formula	space group	system	method	remark	result	lab value
Bi2Ge2S5	P-3m1	-	DFT (LDA)	-	lowest Γ-point phonon frequency excluding acoustic modes (imaginary reported as negative) -63.48 cm-1	-
L12 AgPt3	Pm-3m	+1% strain applied along the [110] axis	optB88-vdW	-	atomic volume 16.2 Å³ per atom	unstrained AgPt3 (Pm-3m): volume = 14.83 Å³/atom (diffraction)
Al2N5Sc2Y	R3m	ε_biax = -1.5% in the (0001) plane	DFT (LDA)	-	energy difference ΔE with respect to the unstrained lattice 8.149 meV/atom; average in-plane stress (tensile positive) -8.143 GPa	-
AlMnPb	I4mm	-	HISS	doubtful: it relaxed to a cell whose proportions differ from the given one's by over 8%	magnetic moment 1.42 μB/atom	-